HfSSe (space group P3m1, no. 156) was studied in rev-vdW-DF2, where its calculated smallest direct gap equals 1.627 eV.
Cd3HgS3Se (space group P3m1) was studied in PET-OMat-S (machine-learned potential), where its volume equals 27.3 Å³ per atom.
Within DFT-PBE, PdPt3Ge2Si2 (space group Pm) is found to have a mean distance from the Pt site to its first shell of neighbours of 2.708 Å.
HgZn$_5$S$_6$ (space group Pm, no. 6) was studied in DFT-r2SCAN, where its mean distance from the S site to its 4 nearest neighbours equals 2.374 Å.
ilmenite-type LiNbO3 (space group R-3) was studied in HSE06@PBE, where its calculated smallest direct gap equals 5.867 eV. When LiNbO3 (R3c) is measured, the smallest direct gap is 4.12 eV (optical absorption).
A two-dimensional crystal of ordered W$_{0.5}$Mo$_{0.5}$Se$_2$ (-1% biaxial strain in its plane) was studied in Stillinger-Weber (force field) (remark: without LO-TO splitting), where its highest zone-center phonon frequency equals 392 cm⁻¹.
KSr$_2$AsI$_2$ (space group P-6m2, no. 187) (on the lattice of RbSr2AsI2) was studied in DFT-PBE, where its calculated smallest direct gap equals 0.963 eV.
Within optB88-vdW, NbAg (space group Cmmm) is found to have a formation energy of 0.26 eV per atom.
Within DFT-PBEsol, PtPdSi$_2$ (space group P2$_1$/m, no. 11) (remark: doubtful: it includes the strain energy of another functional's geometry) is found to have a formation energy of -0.68 eV per atom.
ZnS (space group P63/mmc) was studied in DFT-PBEsol, where its calculated band gap equals 0.27 eV. Measurements on ZnS (phase not stated) find a band gap of 3.68 eV (300 K, direct).
Sc$_4$GeO$_8$ (space group C2/m, no. 12) was studied in MACE-MPA-0 (machine-learned potential), where its formation energy equals -3.17 eV per atom.
Within DFT-PBEsol, Cd$_2$LaTaN$_4$ (space group I-4m2, no. 119) is found to have a formation energy of -0.48 eV per atom.
MgNi$_2$O$_4$ (space group Fddd, no. 70) (on the lattice of MgMn2O4) was studied in SCAN, where its net magnetic moment equals 0.00 μB per atom.
Gd$_2$Pd$_7$P$_4$ (space group Pmn2$_1$, no. 31) was studied in PBE+U, where its volume equals 16.9 Å³ per atom.
BaCaZr2O6 (space group Pmm2) was studied in SevenNet-l3i5 (machine-learned potential), where its bulk modulus equals 125 GPa.
Within DFT-PBE, wurtzite-derived ZnSiN$_2$ (-2% biaxial strain in the (010) plane) is found to have a volume of 10.3 Å³ per atom.